pyrite-type CdSe2 by PBE -> mean atomic volume 25.6 A^3/atom
MgCdZn2O4 (space group Cm) by MACE-MPA-0 (machine-learned potential) -> enthalpy of formation -1.74 eV per atom
Nb, (111)-cut slab, ~10 Å thick, outermost Nb replaced by W by PBE -> density of states within about 0.2 eV of the Fermi energy 1.109 states/eV per atom
Ni2In3 (space group P-3m1) by r2SCAN -> density of states within about 0.2 eV of the Fermi energy 0.326 states/eV per atom
ZrTiN2 (space group P-6m2) by WC -> density of states within about 0.4 eV of the Fermi energy 0.313 states/eV per atom
ordered Mg0.75Zn0.25O(11-20) surface (space group R-3m, no. 166), 4.5 Å thin film by PBEsol -> nearest-neighbor distance averaged over all atoms 2.033 Å, geometric slab thickness excluding atomic radii 2.932 Å, separation of the closest pair of atoms 1.981 Å
ZrHf2SSe5 (space group Cm, no. 8) by PET-OMAD-S+D3(BJ) (machine-learned potential) -> Hill shear modulus 32.01 GPa, VRH-averaged elastic modulus E 77.07 GPa, Hill-averaged Poisson ratio 0.204
MnNiAs (space group F-43m) by PBE -> density of states within about 0.2 eV of the Fermi energy 0.278 states/eV per atom, mean magnitude of the group velocity on the Fermi surface 6.420 10⁵ m/s, near-E_F spin polarization 99.28 %, maximum atom-resolved spin moment 3.510 μB
GaAlIn2N4 (space group Pm, no. 6) by GW (G0W0@PBE) -> calculated VBM–CBM gap 1.66 eV
ScHf5 (space group P-62m), (10-10) surface, 4.8 Å film by PBEsol -> nearest-neighbor distance averaged over all atoms 2.941 Å, geometric slab thickness excluding atomic radii 2.933 Å, separation of the closest pair of atoms 2.915 Å
TiSi5C6 (space group P3m1), P substituting for Si (site 1 of 5), 6.67% P by HSE06 (remark: doubtful: the moment doesn't fit the electron count, so bands are partly filled on this k-mesh) -> calculated largest gap near E_F 1.529 eV, calculated gap between the highest occupied and lowest unoccupied levels 0.000 eV, total spin magnetic moment of the cell 0.556 μB, maximum atom-resolved spin moment 0.117 μB
MoW2TaS8 (space group Pmm2, no. 25), substitutional Nb impurity at the W site (site 1 of 2), with 25% niobium by r²SCAN+rVV10 -> density of states within about 0.4 eV of the Fermi energy 0.306 states/eV per atom
ordered Sn0.125Si0.875 (space group P-43m, no. 215), substitutional P impurity at the Si site (next to 4 Si), 1/28 substitution by WC (remark: doubtful: it includes the strain energy of another functional's geometry) -> substitution energy 0.30 eV
CoTi (space group Pm-3m, no. 221) by PBE -> density of states within about 0.4 eV of the Fermi energy 0.963 states/eV per atom, near-E_F spin polarization 25.31 %, maximum atom-resolved spin moment 0.855 μB
ZrCo2Si2 (space group I4/mmm, no. 139), neutral Co antisite on the Si site, supercell of 25 atoms by r2SCAN -> density of states within about 0.4 eV of the Fermi energy 0.552 states/eV per atom
TaSi2, (001) film, about 9 Å thick by PBE -> density of states within about 0.2 eV of the Fermi energy 0.800 states/eV per atom
ordered Zr0.25Hf0.75O2 (space group P2/m, no. 10), substitutional N impurity at the O site (site 3 of 4), 1/16 substitution by r2SCAN -> substitution energy 5.44 eV
GaP(1 1 0) surface, 3.8 Å thin film by WC -> calculated lowest direct bandgap 1.994 eV; vs experimental value: bulk GaP (F-43m): smallest direct gap = 2.89 eV
BiSb, (11-20)-cut slab, slab thickness of about 9 Å by HSE06@PBE -> calculated VBM–CBM gap 0.38 eV
MoO3-II (space group P2_1/m, no. 11), 2D sheet, 1-layer-thick film by LDA -> enthalpy of formation -2.20 eV per atom
Hg2Cd4SSe5 (space group P3m1, no. 156), substitutional P impurity at the Se site (site 5 of 5), 1/15 substitution by PET-OMat-S (machine-learned potential) -> substitution energy 1.54 eV
rock-salt ZrN (space group Fm-3m) by PBE -> lattice parameter a 4.596 Å, ρ_calc 7.197 g cm⁻³, nearest-neighbor distance averaged over all atoms 2.298 Å, separation of the closest pair of atoms 2.298 Å; vs experimental value: a = 4.577 Å (fcc), density = 7.32 g/cm³ (theoretical density)
Hf3Ge2 (space group P4/mbm), (100) surface, 14.2 Å film by rVV10 -> electron work function 4.14 eV
fluorite CeO2(1 1 1) surface, 12.5 Å thin film by PBEsol -> calculated lowest direct bandgap 1.983 eV; vs experimental value: bulk CeO2 (cubic fluorite, Fm-3m): smallest direct gap = 3.27 eV (powder, UV-vis absorption)
SrNb3C6 (space group R3m) by PET-MAD-S 1.6 (machine-learned potential) -> enthalpy of formation -0.06 eV per atom
ordered Zr0.5Ti0.5O2(1 0 0) surface (space group C2/m, no. 12), 10.3 Å thin film by PBE -> γ_surf 1.05 J/m^2
B1 RbH(1 1 0) surface, 10.5 Å thin film by PBE+D3(BJ) -> conduction band minimum below the vacuum level 0.95 eV
monoclinic NaOH by PBEsol -> mean atomic volume 10.4 A^3/atom; vs experimental value: volume = 10.98 Å³/atom (diffraction)
L12 Pt3Mn by MACE-MPA-0 (machine-learned potential) -> enthalpy of formation -0.38 eV per atom
InGaAlAsSb2 (space group C222) by PBE+D3(BJ) -> density of states within about 0.4 eV of the Fermi energy 0.384 states/eV per atom
Al3Ga2ScN6(0 1 0) surface (space group C2/m, no. 12), 13.4 Å thin film by RPBE -> calculated lowest direct bandgap 0.497 eV
Ta, (111) film, about 10 Å thick, with Ti for the outermost Ta by r2SCAN -> calculated VBM–CBM gap 0.00 eV